DFT results

compound; symmetry; case; theory; remark; result; measured
As₃PS₆; Pm, #6; -; rVV10; doubtful; hole mass (harmonic mean over directions) 0.650 m_e; -
Mg3MnSe2Te2; R3m; -; TM; not the ground state; volume 29 Å³/atom; -
InAl₃P₂Sb₂; C2, #5; -; r2SCAN+SOC; doubtful: it includes the strain energy of another functional's geometry; energy of formation -0.4 eV/atom; -
IrPt₄; I4/m, #87; uniaxially strained by -1% along [110]; HSE06; without LO-TO splitting; top optical phonon 182 cm-1; -
Ga₄AsSb₃; Pmm2, #25; -; optB88-vdW; -; energy of formation -0.2 eV/atom; -
Ag₃NbO₄; Imm2, #44; -; BLYP; doubtful; hole mass (harmonic mean over directions) 1.495 m_e; -
CsRbAu₂F₈; Imm2, #44; -; SG4; -; volume 19 Å³/atom; -
Zr₄B₂TeSe; P-6m2, #187; -; HISS; -; volume 18 Å³/atom; -
Li₂ZnSi; F-43m, #216; -; HSE06; -; calculated band gap 0.6 eV; -
Ba₂CuAuO₄; P4/mmm, #123; -3% equibiaxial strain in (100), other strain components zero; PBEsol+DMFT; -; calculated band gap 0.0 eV; -
SrYAgS₂Se; Cmcm, #63; -; LMBJ; -; hole mass (harmonic mean over directions) 0.763 m_e; -
MgCdO₂; R3m, #160; -; r2SCAN; doubtful; hole mass (harmonic mean over directions) 0.814 m_e; -
Sn₂Ge₃S₂Se₃; R3m, #160; -; PET-MAD-S 1.6 (machine-learned potential); doubtful: the cell is unstable against strain in DFT; "elastic constant C44 28.63 GPa; Poisson's ratio (Hill average) 0.232; longitudinal speed of sound in a polycrystal 3.128 km/s; transverse speed of sound in a polycrystal 1.847 km/s; elastic Debye temperature 209.1 K"; -
TeSeO₆; R-3, #148; -; PET-OMAD-S+D3(BJ) (machine-learned potential); -; volume 11 Å³/atom; -
Ba₂Pt₂Zn; R-3m, #166; using the Ba₂Rh₂Zn cell parameters; SevenNet-0 (machine-learned potential); doubtful: it relaxed to a cell whose proportions differ from the given one's by over 8%; lowest optical phonon at the zone centre (negative if imaginary) 46.15 cm⁻¹; -
Li₂HgSiSe₂Te₂; Fmm2, #42; [010]–[100] shear strain: +3.6%; r2SCAN; -; "energy relative to the unstrained cell 1.001 meV/atom; shear stress 0.328 GPa"; -
Sr₂YAgSe₄; P2/m, #10; under 8 GPa pressure; r2SCAN; -; "lowest optical phonon at the zone centre (negative if imaginary) 35.96 cm⁻¹; mean electronic relative permittivity 6.477; long-wavelength refractive index (mean over directions) 2.545"; -
TeSe₂; C2/m, #12; -4.5% (100) biaxial strain; LDA; -; volume 29 Å³/atom; -
Hg3SeTe2; Imm2; -; PBEsol; without LO-TO splitting; top optical phonon 164 cm-1; -
Cs₂MoF₅; P4/mmm, #123; -1.5% (001) biaxial strain; HSE06; not the ground state; "largest spin moment on one atom 1.957 μB; energy relative to the unstrained cell 1.188 meV/atom; mean in-plane stress, positive in tension -0.559 GPa"; -
sodium tellurate(VI) (Na₂TeO₄); I4/mmm, #139; -; SCAN+rVV10; doubtful: the cell isn't fully relaxed; volume 13 Å³/atom; Na2TeO4 (Pbcn): volume = 13.22 Å³/atom (diffraction)
BaSrAgZn; R3m, #160; -; r2SCAN+D3(BJ)-ATM; -; density of states within about 0.2 eV of the Fermi level 0.831 states/eV per atom; -
TiNbF₆; Fm-3m, #225; -; r2SCAN; -; energy of formation -3.3 eV/atom; -
Te₄Bi₃AsSe₂; Cm, #8; -; r2SCAN+D3(BJ); -; energy of formation -0.3 eV/atom; -